Simulation summary

1. MnO2 (manganese(IV) oxide) (space group C2/m): DFT (r2SCAN) theoretical E_gap 1.64 eV; vs lab value: MnO2 (phase not stated): band gap = 0.25 eV
2. Cu2O(SeO4) (space group C2/c): DFT (r2SCAN) theoretical smallest valence-to-conduction band separation at the same k-point 1.11 eV
3. KLiBe2H6 (space group I4/mmm): DFT (r2SCAN) calculated density 1.05 g/cm3, energy above the lowest-energy combination of other phases 26 meV per atom, E_coh 2.66 eV per atom
4. KAgF3 (potassium silver trifluoride) (space group I4/mcm), bands: r2scan: constrained RPA (on r2SCAN's bands without spin) cRPA Hubbard U for the frontier d bands 5.8 eV, cRPA Hund's coupling J for the frontier d bands 0.31 eV, cRPA U/W ratio of the frontier d bands 1.56, energy needed to transfer an electron from one ion to another, normalized by its orbitals' broadening from hopping 1.46
5. Tl2RuF6 (space group C2/m): DFT (r2SCAN) V/N 16.3 Å³ per atom
6. Rb3Sc2CrO6 (space group C2/m): DFT (PBEsol) (remark: the magnetic order is undecided) total magnetic moment per atom 0.25 Bohr magnetons per atom
7. Mg3TeSe2 (space group R3m), compare: mixture: DFT (PBE) V_atom (PBE) 29.30 Å³ per atom, ΔEf (PBE) -1.112 eV per atom
8. Cs4KGdO4 (space group R3): DFT (PBE) calculated density 4.23 g/cm3, energy above the lowest-energy combination of other phases 89 meV per atom, E_coh 3.56 eV per atom
9. LiBi2OsO6 (space group P2_1/c): DFT (r2SCAN) formation energy from the elements -1.39 eV per atom
10. Rb2SnBr6 (rubidium hexabromostannate(IV)) (space group P4/mnc): DFT (PBE) formation energy from the elements -1.22 eV per atom
11. AcTh2O4N (space group R3m): hybrid DFT (HSE06) theoretical E_gap 4.03 eV
12. CrAsO4 (chromic arsenate) (space group P2_1/c): DFT (r2SCAN) maximum local magnetic moment 2.36 Bohr magnetons, saturation magnetization 0.00 T, E(lowest non-FM order) − E(FM) -21 meV per magnetic atom
13. RbNaCu2Se4 (space group P4/m): DFT (r2SCAN) calculated density 4.56 g/cm3, energy above the lowest-energy combination of other phases 49 meV per atom
14. Co2InTe3 (space group I-4m2): DFT (r2SCAN) total magnetic moment per atom 0.00 Bohr magnetons per atom
15. ReCl6 (space group Fm-3m): DFT (r2SCAN) total magnetic moment per atom 0.14 Bohr magnetons per atom
16. beta-rhenium(IV) chloride: a test of r2SCAN+rVV10's magnetic order (no splitting calculated) average altermagnetic spin splitting (HSE06) 0.000 eV
17. KCu4S3 (space group P4/mmm): DFT (r2SCAN) formation energy from the elements -0.52 eV per atom
18. Gd7SbTe6I6 (space group R-3): the learned potential PET-OMATPES, at its own relaxed structure and not DFT's V0 (MLIP-relaxed structure) 39.69 Å³ per atom, MLFF-predicted E_form after MLFF relaxation -1.516 eV per atom, ΔE_MLIP vs. competing phases (all phases MLIP-relaxed) 120 meV per atom
19. Cs2PdClF5 (space group I4mm): DFT (r2SCAN) calculated density 4.25 g/cm3, energy above the lowest-energy combination of other phases 22 meV per atom, E_coh 3.43 eV per atom
20. InS (indium(II) sulfide) (space group Pnnm): DFT (r2SCAN) V/N 24.9 Å³ per atom; vs lab value: volume = 23.29 Å³/atom (diffraction)
21. Ta6Si2B (space group Amm2): DFT (PBE) total magnetic moment per atom 0.00 Bohr magnetons per atom
22. MnCuP (space group P4_2/mmc), transition: Néel: PBE+U linear response θCW (linear response) -1868 K
23. Zn3MnO4 (space group P3m1): r2SCAN+U+rVV10 maximum local magnetic moment 3.95 Bohr magnetons, saturation magnetization 0.00 T, E(lowest non-FM order) − E(FM) -159 meV per magnetic atom
24. Cd3V2O8 (space group C2/m): DFT (r2SCAN) formation energy from the elements -2.00 eV per atom
25. Li2PbGeS4 (space group I-42m): hybrid DFT (HSE06) theoretical smallest valence-to-conduction band separation at the same k-point 3.10 eV, calculated density 4.21 g/cm3, energy above the lowest-energy combination of other phases -10 meV per atom; vs lab value: density = 4.244 g/cm³ (tetragonal, 173 K, calculated from X-ray cell)
26. TiCoBe4 (space group Cmmm): DFT (r2SCAN) calculated density 4.03 g/cm3, E_coh 4.31 eV per atom, N(EF) 0.49 per eV per atom
27. CoNi2Pt (space group I4/mmm): DFT (r2SCAN) V/N 11.9 Å³ per atom
28. Ga2O3 (space group Pnma), no spin: DFT (PBE) formation energy from the elements -1.49 eV per atom; vs lab value: Ga2O3 (monoclinic, C2/m): formation enthalpy = -1089.1 kJ/mol (298 K)
29. S3O4Cl4 (space group P1): hybrid DFT (HSE06) theoretical E_gap 3.52 eV
30. WMo2Si6 (space group Fmmm), spin polarization neglected: DFT (r2SCAN) shear modulus 200 GPa, elastic modulus 462 GPa
31. Li2CaI4 (space group I-4): r2SCAN+rVV10 V/N 38.7 Å³ per atom
32. Gd2Rh2Pd2P3 (space group I-4m2): DFT (r2SCAN) total magnetic moment per atom 1.55 Bohr magnetons per atom